compound; space group; case; theory; average volume per atom [A^3/atom]; experimental value
Dy4HgSe2; R-3m; -; r2SCAN+rVV10; 26.1; -
anti-K2NiF4-type Sr4P2O; -; -; r2SCAN+rVV10; 26.1; -
Ca2Pd2Bi; Immm; -; r2SCAN+rVV10; 23.1; -
CaSnO3; Pnma; -; r2SCAN+U; 12.4; volume 12.42 Å³/atom (diffraction)
Co3Cr4(PO4)6; P-1; -; r2SCAN+U; 10.8; volume 10.71 Å³/atom (diffraction)
Mn3N; P6322; -; r2SCAN meta-GGA; 11.9; -
Sr5Au2Bi5; C2/m; -; r2SCAN+rVV10; 32.6; -
SrHfO3; Pnma; no spin; r2SCAN meta-GGA; 13.7; -